How well do first-principles methods describe stannite Cu2FeSnS4?

Lattice constant a
- calculated, DFT (PBE): 5.474 Å
- lab: 5.441 Å (polycrystal, X-ray diffraction)
- lab: 5.453 Å (stannite)

Density
- calculated, r²SCAN+rVV10: 4.59 g/cm³
- calculated, DFT (PBE): 4.441 g/cm³
- calculated, DFT (r2SCAN): 4.53 g/cm³
- lab: 4.4 g/cm³ (stannite, mineral specific gravity)
- lab: 4.44 g/cm³ (tetragonal (stannite), calculated from lattice parameters, X-ray)
- lab: 4.47 g/cm³ (stannite, from X-ray cell)

Volume
- calculated, PET-OMat-S (machine-learned potential): 19.96 Å³/atom
- calculated, DFT (r2SCAN): 19.71 Å³/atom
- calculated, SevenNet-0 (machine-learned potential): 19.99 Å³/atom
- calculated, r²SCAN+rVV10: 19.45 Å³/atom
- calculated, DFT-LDA: 18.58 Å³/atom
- calculated, MACE-MPA-0 (machine-learned potential): 20.12 Å³/atom
- calculated, DFT (PBE): 20.09 Å³/atom
- lab: 19.91 Å³/atom (diffraction)